Computed values

* MnP-type RhGe: GGA-PBE atomic volume 15 Å^3/atom; vs measured: volume = 15.01 Å³/atom (diffraction)